Calculated properties

Within r2SCAN, monoclinic KSbO2 (C2/c) is found to have a volume of 18.8 Å³ per atom. Within r2SCAN, tetragonal MgZrF6 (P42/m) is found to have an energy of formation of -3.94 eV per atom. Within r2SCAN, trigonal LiSrInAs2 (P3m1) is found to have a volume of 25.0 Å³ per atom. orthorhombic Na2CoS2 (Ibam) was studied in r²SCAN+rVV10, where its volume equals 19.9 Å³ per atom. Within r2SCAN, hexagonal Rh5Sn3 (P63/mcm) is found to have a net moment of 0.00 μB per atom. monoclinic LiLa(CO3)2 (C2/c) was studied in r²SCAN+rVV10, where its theoretical band gap equals 5.14 eV. Within r2SCAN, monoclinic ordered Hg0.5Cd0.5O (C2/m) is found to have an energy of formation of -0.85 eV per atom. monoclinic Mn2VO5 (C2/c) was studied in r²SCAN+U, where its largest altermagnetic splitting equals 0.26 eV, its mean altermagnetic splitting equals 0.080 eV and its lead of the best altermagnetic order over the best other equals 4.3 meV per magnetic atom. monoclinic Li2V5F12 (C2/m) was studied in r²SCAN+rVV10, where its energy of formation equals -3.06 eV per atom. Within r2SCAN, RbMgH3 (Pm-3m) is found to have an energy of formation of -0.33 eV per atom. Li2Y3Mn2Te8 (P-3m1) was studied in PBE, where its density equals 5.03 g/cm³, its cohesive energy equals 3.80 eV/atom and its states at Fermi level equals 0.28 per eV per atom. NbCoSn (F-43m) was studied in r2SCAN, where its shear modulus equals 86 GPa and its Young's modulus equals 220 GPa. Within a study of an altermagnet's splitting in HSE06 (with r²SCAN+rVV10's k-mesh correction), tetragonal CuFeBr4 (P-42c) (remark: from a coarse k-mesh) is found to have a mean altermagnetic splitting in HSE06 of 0.051 eV. MgTi2O4 (Cmcm) was studied in r2SCAN, where its energy of formation equals -3.07 eV per atom. monoclinic (H3O)KSO4 (P21/c) was studied in r²SCANh, where its theoretical least direct gap equals 7.06 eV and its density equals 2.30 g/cm³. Within r2SCAN, tetragonal GaTiTe (I4/mmm) is found to have a density of 7.00 g/cm³, a cohesive energy of 3.80 eV/atom and a states at Fermi level of 0.33 per eV per atom. monoclinic K2NiMnCl6 (P21/c) was studied in r²SCAN+U+rVV10, where its energy of formation equals -1.71 eV per atom. Within r2SCAN, corundum-type Ti2O3 (R-3c) is found to have a density of 4.63 g/cm³, an energy above competing phases of -22 meV/atom, a cohesive energy of 6.74 eV/atom and a states at Fermi level of 0.21 per eV per atom. Experimentally, it has a density of 4.574 g/cm³ (X-ray) and a cohesive energy of 6.641 eV per atom (heats of formation). Within r2SCAN, orthorhombic CaZn2F6 (Aea2) is found to have an energy of formation of -3.13 eV per atom. Within r2SCAN, BaAcScHfO6 (I-4) is found to have a theoretical band gap of 4.64 eV. monoclinic Mn2V4O13 (C2/m) was studied in r²SCAN+U+rVV10, where its net moment equals 0.00 μB per atom. orthorhombic RbNaCdSe2 (Cccm) was studied in r²SCAN+rVV10, where its density equals 4.29 g/cm³, its energy above competing phases equals 1 meV/atom and its cohesive energy equals 2.87 eV/atom. monoclinic CPNBr2 (P21) was studied in r²SCAN+D4, where its energy of formation equals 0.10 eV per atom. Within PBE, hexagonal RbAu (P63/mmc) is found to have a volume of 56.0 Å³ per atom. As measured, RbAu (Pm-3m) has a volume of 34.64 Å³/atom (diffraction).